DFT results

WCu5 (space group P6322), sheared by +1.8% between the [1-100] and [11-20] axes; DFT (PBEsol); density of states within about 0.4 eV of the Fermi energy 0.655 states/eV per atom; strain energy Es 0.718 meV atom⁻¹; shearing stress (τ) 1.082 GPa
D019 Fe3Ge (space group P63/mmc); DFT (PBEsol); density of states within about 0.2 eV of the Fermi energy 0.678 states/eV per atom; spin polarization ratio near the Fermi energy -30.82 %; highest spin magnetic moment among all atomic sites 2.165 μ_B [experimental value: ordered moment 2 μB (hexagonal kagome, Mn3Sn type, for Fe)]
lead titanate (space group Pm-3m), fixed PbHfO3 cell; DFT (PBEsol); calculated smallest direct gap 1.713 eV
SrIn2SbP (space group P63mc), uniaxially strained by +1.5% along [0001]; PET-MAD-S 1.6 (machine-learned potential); volume 30.4 Å3/atom
YLaSiGeO7 (space group P1), +1.2% biaxial strain parallel to (010); DFT (PBEsol); volume 14.3 Å3/atom
zirconium disulfide (space group P21/c); PET-MAD-S 1.6 (machine-learned potential); E_form -1.77 eV/atom [experimental value: ZrS2 (hexagonal, P-3m1): formation enthalpy -577.4 kJ/mol (298 K)]
NaLuTi2O6 (space group Amm2), under 5 GPa; AM05 (remark: doubtful: the k-points may have missed a band edge, or a crossing of bands); average electron effective mass 1.53 m₀
L10 NiCu (space group P4/mmm); MACE-MPA-0 (machine-learned potential); Hill shear modulus 63.65 GPa; Hill Young's modulus EH 167.6 GPa; single-crystal elastic constant C11 266.2 GPa; single-crystal elastic constant C12 57.69 GPa; single-crystal elastic constant C13 130.6 GPa; single-crystal elastic constant C33 199.5 GPa [experimental value: Cu0.5Ni0.5 (alloy, Fm-3m): Young's modulus 200 GPa (film, homogeneous annealed foil, (111) texture, in-plane, microtensile test)]
IrMn (space group P4/mmm), +2.4% biaxial strain parallel to (001); SevenNet-l3i5 (machine-learned potential); volume 13.3 Å3/atom [experimental value: unstrained IrMn (P4/mmm): volume 13.53 Å³/atom (diffraction)]
FePtNi (space group P3m1), -0.5% biaxial strain in the (0001) plane; WC; total magnetic moment per atom 1.24 μB/atom
PbSnNF (space group Amm2); DFT-LDA; average electron effective mass 0.21 m₀
rock-salt indium nitride (space group Fm-3m), fixed ScN cell; DFT (PBE) (remark: without LO-TO splitting); highest Γ-point phonon frequency 374 cm^-1 [experimental value: InN (F-43m): highest zone-centre phonon 457 cm⁻¹ (film, Raman scattering)]
α-Sr3P2O8, uniaxially strained by +1% along [11-20]; MACE-MPA-0+D3(BJ) (machine-learned potential); volume 12.9 Å3/atom [experimental value: unstrained Sr3P2O8 (R-3m): volume 12.76 Å³/atom (diffraction)]
FeBi (space group Cmcm); rSCAN (remark: not the ground state); calculated band gap Eg 0.00 eV
AlCu (space group P-6m2), +2% uniaxial strain along [1-100], other dimensions held; DFT (PBEsol); density of states within about 0.2 eV of the Fermi energy 0.253 states/eV per atom; average Fermi velocity 8.269 10⁵ m/s; strain energy Es 2.224 meV atom⁻¹
Ti8C5 (space group R-3m), -2.4% biaxial strain parallel to (0001); DFT (PBE); volume 12.0 Å3/atom
LuPrSn6 (space group P4/mmm), -0.8% biaxial strain parallel to (001); DFT (PBE); total magnetic moment per atom 0.30 μB/atom
Pb2TiRuO6 (space group P4/mmm); TPSS; density of states within about 0.2 eV of the Fermi energy 0.281 states/eV per atom; spin polarization ratio near the Fermi energy 13.61 %; highest spin magnetic moment among all atomic sites 0.966 μ_B
SiSn (space group Cm), +2% biaxial strain parallel to (001); revTPSS; calculated band gap Eg 0.00 eV
SrAlGeH (space group P3m1); PET-OMAD-S (machine-learned potential); E_form -0.54 eV/atom
sodium chromite (space group C2/m); PBE+U; total magnetic moment per atom 0.00 μB/atom
GeSiO4 (space group Cmmm); PET-MAD-S 1.6 (machine-learned potential); minimum optical phonon frequency ω_min at the Γ point (imaginary modes negative) 198.7 cm^-1
Pb3Se2Te (space group C2/m), C2/m ordering; DFT-LDA (remark: doubtful: it includes the strain energy of another functional's geometry); E_form -0.44 eV/atom
RuAg (space group Cmmm), fixed CoAg cell; DFT (PBE); calculated band gap Eg 0.00 eV